formula, symmetry, case, method, remark, volume [Å³/atom], lab value
ordered Cd₂Sb₃I₀.₅Cl₀.₅, C2, -, r2SCAN meta-GGA, -, 33.5, -
HfMnO₃, R3c, -, MACE-MPA-0 (machine-learned potential), not the ground state, 12.7, -
zinc-blende tungsten mononitride, -, -, DFT (PBEsol), -, 12.4, WN (P-6m2): volume 10.23 Å³/atom (diffraction)
Ga₃As₂Bi, I-4m2, -, PET-OMAD-S (machine-learned potential), -, 25.5, -
AlB₃N₃As, Pmm2, -, MACE-MPA-0+D3(BJ) (machine-learned potential), -, 11.9, -
ordered BaZr₀.₅Ti₀.₅O₃, Pmm2, at 3 GPa, rigid-ion Morse (force field), doubtful, 13.6, -
LaNbO4, P-4m2, -, PET-MAD-S 1.6 (machine-learned potential), -, 12.5, LaNbO4 (C2/c): volume 13.85 Å³/atom (diffraction)
Mo₂CrTi₃N₆, P-6, -0.75% biaxial strain in the (0001) plane, DFT (PBEsol), -, 9.9, -
perovskite-type rubidium niobate, Amm2, -, DFT (PBE), -, 14.6, "volume 13.63 Å³/atom (300 K, diffraction)"
Pb₂Mo, P6₄22, -, MACE-MPA-0 (machine-learned potential), -, 22.6, -
beta-trimagnesium diarsenide, -, +1% biaxial strain in the (10-10) plane, revTPSS, -, 21.5, unstrained Mg3As2 (Pn-3m): volume 22.70 Å³/atom (diffraction)
Ge₂Si, C2/m, +1% biaxial strain in the (001) plane, DFT (PBE), -, 23.0, -